With r²SCAN+D3(BJ), we obtain for chalcopyrite CGSe (biaxially strained by +3% in the (001) plane) a frequency of the lowest Γ-point optical mode (negative values denote imaginary frequencies) of 62.80 cm^-1.
Calculations on CuPt-ordered Ga2PAs in R3m with PET-OMat-S+D3(BJ) (machine-learned potential) yield a bulk modulus B of 75 GPa.
With r2SCAN, we obtain for ZnO (zinc monoxide) in F4̄3m a theoretical band-gap energy of 1.13 eV. Experiment gives ZnO (F-43m) a band gap of 3.27 eV (zinc blende).
Calculations on Sr₂PbTiO₆ in P4mm with HSE06 yield a theoretical band-gap energy of 2.19 eV.
Calculations on GeSi in Fm-3m with CHGNet 0.3.0 (machine-learned potential) yield a volume of 17.5 Å^3/atom.
Calculations on MoCrO₄ in Cmm2 with PBE yield a volume of 10.5 Å^3/atom.
Calculations on VFe in Cmmm with PBE+rVV10L yield a net magnetization of 0.00 μ_B/atom. In experiments on VFe (Pm-3m), the net moment is 0.41 μB/atom (roughly).
With rigid-ion Morse (force field), we obtain for CaZnO₂ in P3m1 (biaxially strained by -2% in the (0001) plane) a volume of 11.0 Å^3/atom.
With r2SCAN, we obtain for CdIn₂Se₂Te₂ in Ama2 (remark: doubtful: it includes the strain energy of another functional's geometry) a formation energy from the elements of -0.59 eV/atom.
With r2SCAN, we obtain for InGaN2 in R3m (-3.6% biaxial strain in the (0001) plane, other dimensions held) a theoretical band-gap energy of 0.54 eV. As measured, In0.5Ga0.5N (alloy, wurtzite, P63mc) has a band gap of 1.75 eV (film, 295 K, optical absorption).
Calculations on Al2PAs in R3m (-1.5% biaxial strain in the (0001) plane) with GFN1-xTB (tight binding) yield a volume of 21.0 Å^3/atom.
With PBE, we obtain for NiCdZn₂O₄ in Cm a formation energy from the elements of -1.04 eV/atom.